When O6 Sn1 Sr1 Y2 (space group R32) is calculated with SevenNet-l3i5+D3(BJ) (machine-learned potential), the cell volume per atom is 15.4 A^3/atom. We ran CHGNet 0.3.0 (machine-learned potential) on BaAgAs (space group P63/mmc) and found that its cell volume per atom is 28.6 A^3/atom. Experimentally, it has a volume of 27.32 Å³/atom (diffraction). We ran DFT (PBE) on alpha-sodium aluminum dioxide (space group R-3m) (under biaxial strain of +2.4% in the (0001) plane) and found that its cell volume per atom is 10.2 A^3/atom. When Ag1 Mo1 (space group Cmmm) (+1.5% strain applied along the [100] axis) is calculated with DFT (PBEsol), the cell volume per atom is 15.8 A^3/atom. When PdSb (palladium monoantimonide) (space group Fm-3m) is calculated with DFT (PBE), the cell volume per atom is 21.4 A^3/atom. When PdSb (P63/mmc) is measured, the volume is 20.10 Å³/atom (diffraction). We ran PET-MAD-S 1.6 (machine-learned potential) on Au1 Hf2 (space group I4/mmm) (under biaxial strain of -0.75% in the (001) plane) and found that its cell volume per atom is 20.2 A^3/atom. Experiment gives unstrained Au1 Hf2 (I4/mmm) a volume of 20.19 Å³/atom (diffraction). When Al1 Ga3 N4 (space group P-43m) is calculated with r2SCAN+D3(BJ), the cell volume per atom is 11.3 A^3/atom. We ran DFT (PBEsol) on Ni3 Pt1 Si4 (space group Pm) (under biaxial strain of +1% in the (001) plane) and found that its cell volume per atom is 12.7 A^3/atom. We ran DFT (PBE) on Ni₃S₂ (nickel subsulphide) (space group R32) (under biaxial strain of -1.5% in the (0001) plane) and found that its cell volume per atom is 13.2 A^3/atom. Experiment gives unstrained Ni3S2 (R32) a volume of 13.50 Å³/atom (diffraction). We ran SevenNet-0 (machine-learned potential) on Al1 In1 O6 Zn3 (space group R3m) (-0.75% strain applied along the [11-20] axis) and found that its cell volume per atom is 11.9 A^3/atom. When Hg5 S7 Se1 Zn3 (space group P3m1) (under biaxial strain of -0.5% in the (11-20) plane) is calculated with DFT (PBE), the cell volume per atom is 24.7 A^3/atom. We ran WC on C1 Ge1 Sn2 (space group P3m1) and found that its cell volume per atom is 21.7 A^3/atom. We ran SevenNet-l3i5 (machine-learned potential) on YScGaN3 (space group Imm2) (at 5 GPa) and found that its cell volume per atom is 11.9 A^3/atom. When gray tin (elemental tin) is calculated with DFT (PBE), the cell volume per atom is 36.5 A^3/atom. In the lab, Sn (Fd-3m) shows a volume of 34.19 Å³/atom (diffraction). When LaIr3Si2 (space group P6/mmm) (-3% biaxial strain in the (0001) plane) is calculated with PET-MAD-S 1.6 (machine-learned potential), the cell volume per atom is 16.2 A^3/atom. When N5 Sc4 Y1 (space group R-3m) is calculated with MACE-MPA-0 (machine-learned potential), the cell volume per atom is 12.2 A^3/atom. When Cd2Mg3Se2Te3 (space group Cm) is calculated with revPBE, the cell volume per atom is 33.1 A^3/atom. We ran DFT (PBE) on C8 Si7 Sn1 (space group Cm) (-3% strain applied along the [001] axis) and found that its cell volume per atom is 10.9 A^3/atom. When Co12 Nb3 Ta1 (space group P4/mmm) is calculated with PET-OMat-S (machine-learned potential), the cell volume per atom is 12.1 A^3/atom. When Al3 As2 N1 (space group I-4m2) is calculated with DFT (PBE), the cell volume per atom is 18.2 A^3/atom. We ran rSCAN on Al1 Ga1 P2 (space group P3m1) (at 8 gigapascals) and found that its cell volume per atom is 18.8 A^3/atom. We ran PBE+SOC on Cd1 Cl6 Cs2 Hg1 (space group Fm-3m) and found that its cell volume per atom is 30.7 A^3/atom. We ran PBE+D3(BJ) on Hf1 Se10 Ti4 (space group P-3m1) (-0.75% strain applied along the [1-100] axis) and found that its cell volume per atom is 21.1 A^3/atom. When Ge1 O8 Si3 (space group Fmm2) is calculated with SevenNet-0 (machine-learned potential), the cell volume per atom is 18.7 A^3/atom.